Calculated properties

We ran r²SCAN+rVV10, against HSE06's band edges on As on Se's site in BiW2Se3SBr2Cl [P1] and found that its defect's deepest level, from the nearer band edge is 0.10 eV and its defect's acceptor level, above the valence-band top is 0.10 eV.

We ran an estimate of Ce³⁺'s light (r²SCAN+U ΔSCF and a learned potential's force constants, scaled to measurement) on tetragonal Ba<sub>2</sub>LuSi<sub>2</sub>O<sub>2</sub>S<sub>4</sub>F<sub>3</sub> [P4/mmm] and found that its estimated energy of Ce³⁺'s 5d-4f emission is 2.47 eV.

We ran r2SCAN meta-GGA on the (11-20) surface of Cs3K3Ge4O [P63mc] (remark: on (11−20), C next to Cs, H to Cs and O) and found that its barrier to splitting gaseous CH4 in r2SCAN is 0.32 eV, its barrier to splitting adsorbed CH4 in r2SCAN is 0.45 eV and its transition-state energy for splitting CH4 in r2SCAN is 0.32 eV.

We ran r2SCAN meta-GGA on the (0 0 1) tetragonal Mg<sub>5</sub>RhPd<sub>5</sub>Pb surface [I-4m2] and found that its surface energy is 1.15 J/m².

When Ca2IrCu [R3m] is calculated with r²SCAN+rVV10, the volume is 26.7 Å³ per atom.

We ran r²SCANh on triclinic Ca<sub>16</sub>AuTi<sub>15</sub>O<sub>48</sub> [P1] and found that its calculated band gap is 1.65 eV.

We ran r2SCAN meta-GGA on the (111) surface of RuIr3Sn8 [Pm-3m] and found that its work function is 4.48 eV.

When rhombohedral Mg<sub>3</sub>B<sub>2</sub>O<sub>2</sub> [R-3m] is calculated with r2SCAN meta-GGA, the energy of formation is -1.72 eV per atom.

We ran HSE06 hybrid DFT on monoclinic ScSb<sub>5</sub>O<sub>14</sub> [P2<sub>1</sub>] and found that its calculated band gap is 2.70 eV.

We ran r2SCAN meta-GGA on monoclinic Sr<sub>7</sub>Ru<sub>12</sub>O<sub>36</sub>(O<sub>2</sub>)<sub>2</sub> [C2/m] and found that its volume is 14.1 Å³ per atom.

When cubic Pm<sub>2</sub>Sn<sub>2</sub>O<sub>7</sub> [Fd-3m] is calculated with r²SCAN+rVV10 (remark: 4f moments left out), the net moment is 0.00 μB per atom.

When rhombohedral SrY<sub>3</sub>Zn<sub>2</sub>Si<sub>2</sub>Sb<sub>2</sub> [R-3m] is calculated with r2SCAN meta-GGA, the density is 5.26 g/cm³, the energy above competing phases is 60 meV/atom, the cohesive energy is 4.05 eV/atom and the states at Fermi level is 0.37 per eV per atom.

When the (1 1 1) cubic lithium sulphide surface is calculated with r2SCAN meta-GGA, the ionization potential is 4.80 eV.

We ran r²SCANh on monoclinic HoCuO<sub>2</sub> [P2<sub>1</sub>/c] and found that its energy of formation is -2.61 eV per atom.

We ran r²SCAN+U+rVV10 on monoclinic Cu<sub>5</sub>GaRuV<sub>6</sub>O<sub>23</sub> [P2<sub>1</sub>] and found that its net moment is 0.22 μB per atom.

We ran r²SCAN+rVV10 on orthorhombic YInSe<sub>3</sub> [Cmc2<sub>1</sub>] and found that its net moment is 0.00 μB per atom.